Calculations on Ge2BiSbS5 (Cm, #8) with r2SCAN yield a calculated smallest valence-to-conduction band gap at the same k-point of 0.594 eV. Calculations on SnSi4C5 (I-4m2) with RPBE yield a calculated smallest valence-to-conduction band gap at the same k-point of 1.292 eV. As measured, MgGeN2 (Pna21) has a band gap of 4.28 eV (film, optical transmittance). With HSE06@PBE, we obtain for orthorhombic MgGeN2 (Pna2_1, #33) (-2% biaxial strain parallel to (001)) a calculated smallest valence-to-conduction band gap at the same k-point of 4.495 eV. Calculations on ordered Ba0.5Sr0.5ZrO3 (Pmm2, #25) (+1.5% biaxial strain parallel to (001)) with GW (G₀W₀@PBE) yield a calculated smallest valence-to-conduction band gap at the same k-point of 4.866 eV. Calculations on ordered LiTa0.5Nb0.5S3 (R3, #146) with HSE06@PBE yield a calculated smallest valence-to-conduction band gap at the same k-point of 2.328 eV. With r2SCAN, we obtain for NaLiNb2O6 (R3) (+1% biaxial strain in the (0001) plane) a calculated smallest valence-to-conduction band gap at the same k-point of 3.536 eV. With PBE, we obtain for CuHgSBr (Pmma) a calculated smallest valence-to-conduction band gap at the same k-point of 0.501 eV. Measurements on unstrained HfO2 (phase not stated) find a smallest direct gap of 5.9 eV. Calculations on HfO2 (P4_2/nmc, #137) (+1% biaxial strain parallel to (001)) with GW (G₀W₀@PBE) yield a calculated smallest valence-to-conduction band gap at the same k-point of 6.002 eV. As measured, AlSb (zincblende, F-43m) has a smallest direct gap of 2.3 eV (0 K, at zone centre). Calculations on wurtzite AlSb (P6_3mc, #186) with HSE06 yield a calculated smallest valence-to-conduction band gap at the same k-point of 1.487 eV. Calculations on ordered Ge0.125Si0.875 (P-43m, #215) (-1% axial strain in the [111] direction) with HSE06@PBE yield a calculated smallest valence-to-conduction band gap at the same k-point of 0.877 eV. When unstrained LiNbO3 (R3c) is measured, the smallest direct gap is 3.9 eV (single crystal, 298 K, direct transition). With LDA, we obtain for paraelectric LiNbO3 (+1.5% biaxial strain parallel to (0001)) a calculated smallest valence-to-conduction band gap at the same k-point of 2.616 eV. In experiments on SnO2 (P42/mnm), the band gap is 3.5 eV (n-type electrode). With HSE06@PBE, we obtain for tetragonal rutile SnO2 (+1% biaxial strain parallel to (001)) a calculated smallest valence-to-conduction band gap at the same k-point of 2.252 eV. In experiments on WSSe (alloy, P63/mmc), the optical gap is 1.77 eV (1 layer, micro-photoluminescence peak). Calculations on WSSe (P-6m2, #187) with WC yield a calculated smallest valence-to-conduction band gap at the same k-point of 0.975 eV. With r2SCAN, we obtain for In2GaPAs2 (P3m1, #156) a calculated smallest valence-to-conduction band gap at the same k-point of 0.157 eV. With HSE06, we obtain for ordered Sc2Se0.5Te2.5 (Cm, #8) (4 GPa) a calculated smallest valence-to-conduction band gap at the same k-point of 0.703 eV. Calculations on Ge4N4OS (Cm, #8) (+2% axial strain in the [010] direction) with r2SCAN yield a calculated smallest valence-to-conduction band gap at the same k-point of 3.121 eV.